The (100) surface of Y2IrSi2 (P4/mbm) (9.7 Å film) was studied in DFT (r2SCAN), where its E<sub>surf</sub> equals 1.6 J/m2.
Within LAK, HfZrTi6N8 (Fmmm) is found to have an electronic DOS in a window of about ±0.4 eV centered on the Fermi energy of 0.395 states/eV per atom.
Within DFT (r2SCAN), NiAlPb (F-43m, #216) is found to have a unit cell dimension a of 6.046 Å, a ρ of 8.804 g/cm³, an average distance from each atom to its closest neighbor of 2.618 Å and a mean nearest-neighbour (NN) distance of nickel for a coordination number of 8 of 2.618 Å.
V<sub>La</sub>[0] (next to 2 Al, 6 Ga and 4 La) in La<sub>3</sub>Ga<sub>3</sub>Al (P-1, #2) (28-atom cell, from the pure elements) was studied in DFT (LDA) (remark: doubtful: it includes the strain energy of another functional's geometry), where its defect formation energy equals 2.8 eV.
The (010) facet of Ba<sub>3</sub>Ge<sub>4</sub> (Immm, #71) (12.4 Å film) was studied in DFT-PBEsol, where its calculated electronic band gap equals 0.0 eV.
V<sub>Te</sub>[0] (site 2 of 2) in Pt<sub>3</sub>SeS<sub>3</sub>Te<sub>2</sub> (P3m1, #156) (36-atom cell) was studied in DFT (r2SCAN), where its electronic DOS in a window of about ±0.4 eV centered on the Fermi energy equals 0.283 states/eV per atom.
A neutral Ni-on-P antisite in Ti5Ni4P4 (P-1) (26-atom cell, from the pure elements) was studied in DFT (r2SCAN), where its defect formation energy equals 2.9 eV.
V<sub>U</sub>[0] in UWB<sub>4</sub> (Cmmm, #65) (24-atom cell, from the pure elements) was studied in DFT-PBEsol, where its defect formation energy equals 4.5 eV.
Sn<sub>Ga</sub> in AuAg<sub>4</sub>Ga (Amm2, #38) (1 in 6) was studied in DFT-PBEsol, where its electronic DOS in a window of about ±0.4 eV centered on the Fermi energy equals 0.272 states/eV per atom.
Within DFT (r2SCAN), the (100) surface of AlSnS2 (I4/mcm) (7.8 Å film) is found to have an average distance from each atom to its closest neighbor of 2.405 Å, a film thickness measured between the outermost atomic centers of 5.841 Å and a shortest interatomic contact of 2.282 Å.
Within AM05, Rh2NiAl (P4/mmm) is found to have an electronic DOS in a window of about ±0.4 eV centered on the Fermi energy of 1.078 states/eV per atom.
Bi<sub>2</sub>OS<sub>2</sub> (C2/m, #12) was studied in WC, where its V/N equals 22 Å³ per atom.
The (11-20) facet of Al<sub>4</sub>AsSb<sub>3</sub> (P3m1, #156) (4.3 Å film) was studied in DFT (LDA), where its ionization energy equals 5.4 eV.
Within DFT (r2SCAN), La2O3 (Pnma) is found to have a V/N of 16 Å³ per atom. When La2O3 (Ia-3) is measured, the volume is 18.62 Å³/atom (diffraction).
V<sub>O</sub>[0] in Ba<sub>2</sub>SnTiO<sub>6</sub> (Fm-3m, #225) (40-atom cell, from the pure elements) was studied in DFT-PBEsol, where its defect formation energy equals 4.1 eV.
Within DFT-PBEsol, NbMo<sub>4</sub> (I4/m, #87) is found to have a lowest Γ-point phonon frequency excluding acoustic modes (imaginary reported as negative) of 170.6 1/cm.
Within DFT (r2SCAN), Si<sub>As</sub> in Cu<sub>2</sub>HfAs<sub>2</sub> (P-3m1, #164) (1 in 18) is found to have a substitution energy E<sub>sub</sub> of 0.5 eV.
ZnIn<sub>2</sub>Se<sub>4</sub> (I4<sub>1</sub>/amd, #141) was studied in DFT-PBEsol, where its electronic DOS in a window of about ±0.4 eV centered on the Fermi energy equals 0.230 states/eV per atom.
Within vdW-DF-cx, Sr<sub>2</sub>Pd<sub>3</sub>CuZn<sub>4</sub> (P-4m2, #115) (remark: doubtful: it includes the strain energy of another functional's geometry) is found to have a formation enthalpy of -0.4 eV atom⁻¹.
Within DFT (r2SCAN), Ga substituting for W in ZnWO4 (P2/c) (25% Ga) is found to have a total magnetic moment per cell of 3 μ_B and a largest atomic spin magnetic moment of 0.835 μ_B.
Within SCAN, a sheet of SbSeCl (P63mc) (1 layer) (remark: doubtful) is found to have a conduction band minimum below the vacuum level of 5.3 eV.
Ti<sub>6</sub>VSb<sub>2</sub> (P-62m, #189) was studied in rev-vdW-DF2, where its electronic DOS in a window of about ±0.4 eV centered on the Fermi energy equals 1.070 states/eV per atom.
Within HSE06+D3(BJ), a 2D sheet of SbSe<sub>2</sub> (P-3m1, #164) (5 layers) is found to have a work function φ of 5.5 eV.
Within hybrid DFT (HSE06), Cl<sub>Br</sub> in vacancy-ordered double perovskite Cs<sub>2</sub>TeBr<sub>6</sub> (1 in 24) is found to have a calculated maximum bandgap in the neighbourhood of the Fermi energy of 2.646 eV and a calculated E<sub>LUMO</sub> − E<sub>HOMO</sub> of 2.646 eV. In the lab, undoped Cs2TeBr6 (Fm-3m) shows an optical gap of 2.2 eV (optical).